Calculated properties

[r²SCAN+rVV10] gallium arsenate in Pnc2, orthorhombic: volume = 9.3 Å³ per atom; vs experimental value: GaAsO4 (P3121): volume = 13.61 Å³/atom (173 K, diffraction)
[r²SCAN] Na3BI6 in C2/m: volume = 38.9 Å³ per atom
[r²SCAN+U] Na₂V₂(PO₄)(SO₄)F₃ in F222, orthorhombic: volume = 12.8 Å³ per atom
[r²SCAN] HfNbNi2 in P4/nmm: volume = 14.9 Å³ per atom